Computed values

Within DFT-r2SCAN, the (101) surface of K2Ag3In [Pmma] is found to have a WF of 2.34 eV.
orthorhombic perovskite lanthanum gallate was studied in r2SCAN+rVV10, where its cell volume per atom equals 11.8 Å3/atom. Measurements on it find a volume of 11.78 Å³/atom (diffraction).
The (0001) surface of Mn2Co8Pt10B [R-3m] (slab: large) was studied in DFT-r2SCAN, where its ΔE_ads(H2O) at the r²SCAN level equals -0.65 eV.
orthorhombic Au2BMg3Pt3 [Pmc21] was studied in DFT-r2SCAN, where its density ρ equals 12.59 g/cc, its E_hull (compound itself excluded from the hull) equals 42 meV per atom, its cohesive energy E_c equals 4.52 eV atom⁻¹ and its N(E_F) equals 0.30 per eV per atom.
Within r2SCAN+U, orthorhombic B2MoO6 [Pmn21] is found to have a cell volume per atom of 12.0 Å3/atom.
La2SmO3I3 [Cmme] was studied in an optimally tuned hybrid (PBE-based) (remark: 4f levels left out), where its calculated lowest direct band gap minus fundamental band gap from the optimally tuned hybrid equals 0.03 eV, its tuned fraction of short-range exact exchange equals 46.9 % and its position variance ⟨r²⟩ − ⟨r⟩² of the tuning Wannier function equals 2.47 Å².
Within DFT-r2SCAN, monoclinic Al2Se5Zn2 [C2] is found to have a formation energy of -0.95 eV atom⁻¹.
the orthorhombic Pt2Zn(0 0 1) surface [Pmma] was studied in DFT-PBEsol, where its WF equals 5.32 eV.
monoclinic AgAlAsFO4 [C2/c] was studied in DFT-HSE06, where its calculated smallest direct gap equals 3.61 eV and its bandgap calculated with spin–orbit coupling (SOC) equals 3.55 eV.
Within DFT-r2SCAN, Zr2GaAl3 [P63/mmc] is found to have a total magnetic moment per atom of 0.00 μB per atom.
the rhombohedral Bi2Na6O(10-14) surface [R-3] was studied in DFT-r2SCAN (remark: on (10−14), nearest to Na and O), where its dissociative adsorption barrier of gas-phase H2 (r2SCAN) equals 0.06 eV and its r2SCAN transition-state energy for H2 dissociation equals 0.06 eV.
Within r2SCAN+U, orthorhombic manganese molybdate [Cmcm] is found to have a formation energy of -2.05 eV atom⁻¹. When MnMoO4 (C2/m) is measured, the formation enthalpy is -1190 kJ/mol, or -2.06 eV/atom (298 K, thermochemical tables).
Interstitial O in C40 NbSi2 [P6222] was studied in DFT-r2SCAN (remark: in a cell of 18 atoms), where its O binding energy (one added atom) equals 0.41 eV and its relaxation volume Ω_rel of an interstitial oxygen atom equals 9.6 Å³.
The point defect Co(i) in orthorhombic Al2BeN4Si [Pna21] was studied in the study of a defect (r2SCAN, against HSE06's band edges), where its defect formation energy for a midgap Fermi level, minimized over the allowed atomic chemical potentials equals 5.72 eV and its mid-gap formation enthalpy ΔH_f of the Co interstitial (Δμ_Co = 0 relative to the element) equals 5.72 eV.
Within G0W0 with spin-orbit coupling, As2SeS2 [C2/m] is found to have a calculated energy gap of 1.42 eV. In the lab, As2SeS2 (amorphous) shows an optical gap of 2.1 eV.
Within r2SCAN+rVV10, Ga2Se5 [C2] is found to have a formation energy of -0.47 eV atom⁻¹.
Within r2SCAN+rVV10, LiCd2Zn2AlS6 [I-42d] is found to have a density ρ of 3.81 g/cc, an E_hull (compound itself excluded from the hull) of 7 meV per atom and a cohesive energy E_c of 3.55 eV atom⁻¹.
Within DFT-r2SCAN, trigonal C2Hf3Tl2 [P-3m1] is found to have a density ρ of 12.97 g/cc, a cohesive energy E_c of 6.18 eV atom⁻¹ and a N(E_F) of 0.307 per eV per atom.
Within DFT-r2SCAN, monoclinic CuNbORbTe3Tl [P21/c] is found to have a cell volume per atom of 32.9 Å3/atom.
Within r2SCAN+rVV10, the monoclinic Br23Cs8Pb8Tl(1 2 1) surface [Cm] is found to have a surface energy γ of 0.24 J/m2.
thortveitite-type calcium pyroarsenate was studied in DFT-r2SCAN, where its density ρ equals 3.59 g/cc, its E_hull (compound itself excluded from the hull) equals 9 meV per atom and its cohesive energy E_c equals 4.98 eV atom⁻¹.
Hg2(HF)(OH)2F2 [P21] was studied in r2SCAN+rVV10, where its formation energy equals -1.25 eV atom⁻¹.
Within DFT-r2SCAN, tetragonal Be5Pd2Rh4 [I4/mmm] is found to have a formation energy of -0.59 eV atom⁻¹.
Within DFT-r2SCAN, rhombohedral Al2OSi [R-3m] is found to have a cell volume per atom of 18.5 Å3/atom.
the monoclinic CaInLaO6Sn(1 1 2) surface [Pc] was studied in DFT-r2SCAN, where its surface energy γ equals 1.32 J/m2.
triclinic Be7Li8O12Zn [P1] was studied in DFT-r2SCAN, where its density ρ equals 2.83 g/cc, its E_hull (compound itself excluded from the hull) equals 44 meV per atom and its cohesive energy E_c equals 5.07 eV atom⁻¹.
tetragonal Co8Fe8Ga5Te4 [P4/mmm] was studied in DFT-r2SCAN (remark: the magnetic order is undecided), where its max. atomic moment equals 2.96 μ_B, its magnetisation μ_0M equals 0.00 T, its abs(P(E_F)) equals 0.00 % and its energetic preference for ferromagnetism over the lowest-lying alternative ordering equals -2 meV per magnetic atom.
monoclinic NH4Mo5S10·2NH3 [Pm] was studied in r2SCAN+rVV10, where its formation energy equals -0.68 eV atom⁻¹.
orthorhombic Cs2F2O11Sr3Ti4 [Fmm2] was studied in DFT-HSE06, where its calculated energy gap equals 3.45 eV.
Within DFT-HSE06, kyawthuite (bismuth antimonate) is found to have a calculated smallest direct gap of 4.41 eV and a bandgap calculated with spin–orbit coupling (SOC) of 4.10 eV.
tetragonal Ga3Rh4Sn [P4/mmm] was studied in DFT-r2SCAN, where its cell volume per atom equals 14.4 Å3/atom.
The (12-32) surface of rhombohedral LaAlO3 [R-3c] was studied in DFT-r2SCAN, where its surface energy γ equals 1.57 J/m2.